rhombohedral LiIrF6 in R-3, rhombohedral / r²SCAN / electronic density of states near the Fermi level (within about 0.2 eV) 0.826 states/eV per atom / degree of spin polarisation around E_F -100 % / largest local magnetic moment (spin contribution) 1.285 μ_B
rhombohedral Hf2CN in R-3m, rhombohedral, +1% [0001] uniaxial strain / DFT-LDA / average Poisson strain -0.232 %
tetragonal Sr2ZrRuO6 in P4/mmm, tetragonal, under 2 GPa / AM05 (remark: doubtful) / degree of spin polarisation around E_F 5.32 %
hexagonal AgZnSi in P-6m2, hexagonal, same cell size and shape as CdZnSi / GGA-PBE / mean distance to the closest neighbouring atom 2.653 Å / mean distance d_avg of the 12 nearest atoms from the Ag site 3.092 Å
GeSSe, atomically thin sheet, under an in-plane biaxial strain of +2% / PBE+D3(BJ) / lowest optical-branch frequency at the BZ center (negative for an imaginary mode) 131.2 cm-1
NiMoP2 in P63/mmc / r²SCAN / lowest optical-branch frequency at the BZ center (negative for an imaginary mode) 119.7 cm-1
tetragonal ordered GeTe0.5S0.5 in P4/mmm, tetragonal / r²SCAN / D_calc 5.415 g cm⁻³ / mean distance to the closest neighbouring atom 2.859 Å / lattice parameter a 4.044 Å / c-axis lattice parameter 5.718 Å / mean distance d_avg of the 6 nearest atoms from the Ge site 2.859 Å
orthorhombic AlMo in Cmmm, orthorhombic / GGA-PBEsol / lowest optical-branch frequency at the BZ center (negative for an imaginary mode) 86.84 cm-1
BaSrZr2O6 in Pmm2, +3% uniaxial strain along [001] / PBEsol0 / computed band gap 5.7 eV
Pb3ZrTi2O9 in P4mm / r²SCAN (remark: doubtful: it relaxed to a cell whose proportions differ from the given one's by over 8%) / mean atomic volume 13 Å³ per atom
cubic MoSi in P2_13, cubic, under biaxial strain of +2.4% in the (110) plane / GGA-PBE / computed band gap 0.0 eV
orthorhombic SnGe2N4 in Imma, orthorhombic, under biaxial strain of -2% in the (001) plane / GGA-PBE (remark: doubtful) / directional harmonic mean hole mass ⟨1/m_h*⟩⁻¹ 1.143 m0
Ti2Sn in P63/mmc / PET-OMat-S (machine-learned potential) / mean atomic volume 18 Å³ per atom [observed: volume = 17.81 Å³/atom (diffraction)]
Mg4Bi2Se in P4/mmm / DFT-LDA / electronic density of states near the Fermi level (within about 0.2 eV) 0.372 states/eV per atom
HfC in P63/mmc, on the lattice of HfN / rev-vdW-DF2 / electronic density of states near the Fermi level (within about 0.2 eV) 0.230 states/eV per atom
Cu2GaAlTe4 in I-4, +0.5% biaxial strain in the (001) plane / GGA-PBEsol / strain energy E_s 0.274 meV/atom / direction-averaged in-plane stress σ_ip (positive for tension) 0.351 GPa
2H-Si0.5Ge0.5 / MACE-MPA-0 (machine-learned potential) / lowest optical-branch frequency at the BZ center (negative for an imaginary mode) 91.34 cm-1
cubic W in Im-3m, cubic / LDA+SOC / electronic density of states near the Fermi level (within about 0.2 eV) 0.446 states/eV per atom / average band velocity magnitude at E_F 7.967 10⁵ m/s
trigonal TiCrN2 in P3m1, trigonal / GGA-PBEsol / D_calc 5.985 g cm⁻³ / mean distance to the closest neighbouring atom 2.052 Å / lattice parameter a 2.963 Å / c-axis lattice parameter 14.00 Å
tetragonal ordered HgSe0.8Te0.2 in I-4m2, tetragonal / r²SCAN / mean atomic volume 31 Å³ per atom
InGaN2 in P63mc / GFN1-xTB (tight binding) / mean atomic volume 14 Å³ per atom
W2S3Te in P3m1 / GW (G₀W₀@PBEsol) / computed minimum direct band gap 1.527 eV
orthorhombic In2AlPSb2 in Imm2, orthorhombic / GGA-PBE / computed band gap 0.0 eV
CaF2-type CoSi2, under biaxial strain of +1% in the (001) plane / GFN1-xTB (tight binding) / strain energy E_s 1.207 meV/atom / direction-averaged in-plane stress σ_ip (positive for tension) 1.500 GPa